Q: What does AM05 give for Pd2Ca3 (No. 71)?
A: The enthalpy of formation is -0.50 eV atom⁻¹.

Task: estimate the DFT (PBEsol) result for Mg4SSeTe2 (No. 8).
Answer: bulk elastic modulus 42 GPa

Q: What does PET-MAD-S 1.6 (machine-learned potential) give for Li3Au3H4F2 (Cm)?
A: The mean atomic volume is 11.4 Å^3/atom.

Task: estimate the DFT (PBEsol) result for Sc2YLi3S3Te3 (No. 157) (biaxial ε∥ = +1.6%, (10-10) plane) (remark: without LO-TO splitting).
Answer: maximum zone-center phonon frequency (no LO-TO splitting) 362 1/cm

Task: estimate the r2SCAN meta-GGA result for InCo2Ge2 (No. 164).
Answer: DOS near EF (about ±0.2 eV) 0.341 states/eV per atom, directionally averaged bare plasma frequency 3.569 eV, ab-plane unscreened plasma frequency 4.051 eV, Drude plasma energy ħω_p along the c axis 2.323 eV, ρ × λ (directional average) 18.71 10⁻¹⁶ Ω m² and in-plane ρλ product 14.63 10⁻¹⁶ Ω m²

Q: What does DFT (PBEsol) give for GeTiO4 (No. 47) (in the GeSiO4 lattice)?
A: The computed bandgap energy is 1.73 eV.

Task: estimate the SevenNet-l3i5 (machine-learned potential) result for Na2RbAs (No. 225) (remark: without LO-TO splitting).
Answer: maximum zone-center phonon frequency (no LO-TO splitting) 136 1/cm

Experimentally, Ga2O3 (C2/m) has a volume of 10.44 Å³/atom (273 K, diffraction).
Q: What does PET-OMAD-S (machine-learned potential) give for monoclinic Ga2O3?
A: The mean atomic volume is 10.6 Å^3/atom.

Task: estimate the r2SCAN+SOC result for Ti2Au2In3Ga (Fmmm).
Answer: DOS near EF (about ±0.4 eV) 0.508 states/eV per atom and mixing energy relative to TiAuIn2 and TiAuGa2 in the P4/mmm structure 26.31 meV per atom

Q: What does r2SCAN+D3(BJ)-ATM give for TaZr3C2N2 (No. 166) (biaxial ε∥ = -3%, (0001) plane)?
A: The mean atomic volume is 11.5 Å^3/atom.

Task: estimate the PET-OMAD-S (machine-learned potential) result for GaMo2C (No. 187).
Answer: enthalpy of formation -0.16 eV atom⁻¹

Task: estimate the r2SCAN meta-GGA result for PtAg2 (Cmcm).
Answer: DOS near EF (about ±0.2 eV) 0.271 states/eV per atom, directionally averaged bare plasma frequency 5.419 eV and ρ × λ (directional average) 15.19 10⁻¹⁶ Ω m²

Task: estimate the HSE06+D3(BJ) result for AuZrCl6 (No. 2).
Answer: wavenumber of the lowest-lying optical phonon at the Brillouin zone centre (negative if imaginary) 56.38 1/cm

Task: estimate the mBJ result for ZnLi4N2 (No. 166).
Answer: conduction-band effective mass 0.72 m_e

Task: estimate the AM05 result for NiIrSb (No. 129).
Answer: computed bandgap energy 0.00 eV

Task: estimate the DFT (PBEsol) result for Cu3Al2Mo3 (No. 115) (remark: without LO-TO splitting).
Answer: maximum zone-center phonon frequency (no LO-TO splitting) 339 1/cm